* Zr<sub>2</sub>CS MAX phase, +3% (10-10) biaxial strain: HSE03 calculated energy gap 0.00 eV; vs experimental value: unstrained Zr2CS (211 MAX phase, hexagonal, P63/mmc): band gap = 0 eV (metallic, no gap)
* Mg6ZrO8 (Fm-3m): DFT-HSE06 calculated energy gap 6.21 eV
* CuCN (P6mm), using the AuCN cell parameters: HSE06+D3 calculated energy gap 3.08 eV
* RhYSe (F-43m): DFT-HSE06 calculated energy gap 0.00 eV
* Al<sub>5</sub>InP<sub>6</sub> (C222): DFT-HSE06 calculated energy gap 2.32 eV
* Pt<sub>3</sub>NbS<sub>8</sub> (P-3m1): DFT (LDA) (remark: doubtful: it relaxed to a cell whose proportions differ from the given one's by over 8%) calculated energy gap 0.00 eV
* Cs2NaRhCl6 (Fm-3m): DFT-HSE06 calculated energy gap 3.06 eV
* AgRuLa<sub>2</sub>C (P4/mmm): DFT-HSE06 calculated energy gap 0.00 eV